DFT results

orthorhombic tridymite (silicon(IV) oxide) [C2221], +3.38% shear strain between [001] and [010] by PBE0@PBE -> calculated band gap 8.05 eV [expt.: unstrained SiO2 (quartz, P3121): band gap 9.0 eV (approximate)]
ordered Hf0.5Zr0.5NbN2 [Pmm2], +1% biaxial strain in the (001) plane by optB88-vdW -> density of states N(E) averaged over approximately EF ± 0.2 eV 0.435 states/eV per atom
ordered In0.5Ga0.5S, freestanding sheet by DFT-PBEsol (remark: doubtful) -> ionization potential (IP) 6.18 eV
ordered Ge0.125Si0.875 [P-43m] by GFN1-xTB (tight binding) -> polycrystalline shear modulus in the Voigt-Reuss-Hill approximation 44.53 GPa, modulus of elasticity (Hill average) 113.1 GPa, C11 125.7 GPa, C12 60.10 GPa, C44 54.65 GPa
CeDyFe2Si2 [P4mm], -1% biaxial strain in the (001) plane by PET-OMat-S (machine-learned potential) -> strain energy 2.301 meV per atom, mean in-plane normal stress in the tension-positive convention -2.062 GPa
SrZn2Ag [P4/mmm] by DFT-PBEsol -> bulk modulus K 50 GPa
Ge5HfNi [P4/mmm] by BLYP (remark: doubtful: it includes the strain energy of another functional's geometry) -> formation energy per atom 0.20 eV/atom
spinel zinc chromite, -2.4% biaxial strain in the (001) plane by DFT-r2SCAN (remark: not the ground state) -> V/N 10.1 Å^3/atom [expt.: unstrained ZnCr2O4 (Fd-3m): volume 10.32 Å³/atom (298 K, diffraction)]
Mg3Li2Au [P-3m1], +1.5% biaxial strain in the (10-10) plane by DFT-PBE -> density of states N(E) averaged over approximately EF ± 0.2 eV 0.342 states/eV per atom
osbornite (titanium(III) nitride) by DFT-PBEsol -> density of states N(E) averaged over approximately EF ± 0.2 eV 0.404 states/eV per atom, average electron speed at the Fermi level 7.266 10⁵ m/s, polycrystalline shear modulus in the Voigt-Reuss-Hill approximation 204.3 GPa, modulus of elasticity (Hill average) 499.9 GPa, C11 649.1 GPa, C12 126.9 GPa [expt.: shear modulus 192 GPa (cubic), Young's modulus 350 GPa, C11 625 GPa (cubic), C12 165 GPa (cubic)]
zinc-blende Si0.5Ge0.5 [F-43m], +2% uniaxial strain along [111], other dimensions held by DFT-PBEsol -> mean nearest-neighbour (NN) spacing 2.417 Å, minimum distance from Si to its nearest neighbors 2.417 Å, longest Si–neighbour distance in the first coordination sphere 2.439 Å
In3Ga2AlAs6 [C222] by DFT-r2SCAN -> V/N 25.5 Å^3/atom
Ba2Hf2O5S [Pmmm], at 6 GPa by PET-OMat-S (machine-learned potential) -> V/N 16.0 Å^3/atom
Al2Ir [I4/mcm], on the lattice of Al2Cu by DFT-PBE -> orientationally averaged ρλ figure of merit 8.282 10⁻¹⁶ Ω m², ρ0λ within the basal plane 7.845 10⁻¹⁶ Ω m², out-of-plane (c-axis) ρλ product 9.322 10⁻¹⁶ Ω m²
Al2CoRu [I4/mmm], +2% uniaxial strain along [100], other dimensions held by DFT-PBEsol -> strain energy 5.335 meV per atom, σ (uniaxial, tension positive) 7.019 GPa
cubic cadmium monosulfide [F-43m] by DFT-r2SCAN (remark: doubtful: it includes the strain energy of another functional's geometry) -> formation energy per atom -0.82 eV/atom [expt.: formation enthalpy -148 kJ/mol (give or take 0.022, at 298 K, by oxide melt solution calorimetry)]
BiCd2 [P63/mmc], at 6 GPa by PET-OMat-S (machine-learned potential) -> V/N 24.4 Å^3/atom
Rb3CsCl3I [Pm-3m], -2% uniaxial strain along [110] by DFT-PBE -> hole effective mass mh* harmonically averaged over directions 1.443 m₀, strain energy 0.781 meV per atom, σ (uniaxial, tension positive) -0.259 GPa
Mo2P3F3 [Cmmm], at 1.5 GPa by r2SCAN+SOC -> calculated band gap 0.00 eV
CuFeOS [P3m1] by DFT-r2SCAN (remark: not the ground state) -> density of states N(E) averaged over approximately EF ± 0.2 eV 0.493 states/eV per atom, average electron speed at the Fermi level 1.996 10⁵ m/s, spin polarisation in the vicinity of the Fermi level -46.82 %, largest atomic spin magnetic moment 3.515 μB
CrN2Ta [P4/mmm] by LAK -> density of states N(E) averaged over approximately EF ± 0.2 eV 0.416 states/eV per atom, spin polarisation in the vicinity of the Fermi level 20.67 %, largest atomic spin magnetic moment 2.977 μB
Ca2SnO4 [Pbam], -1% uniaxial strain along [001] by PBE+D3 -> strain energy 0.864 meV per atom, σ (uniaxial, tension positive) -2.094 GPa
Cd3PbSe4 [Amm2] by AM05 -> V/N 31.4 Å^3/atom
B4Si [R-3m] by MACE-MPA-0 (machine-learned potential) -> V/N 9.2 Å^3/atom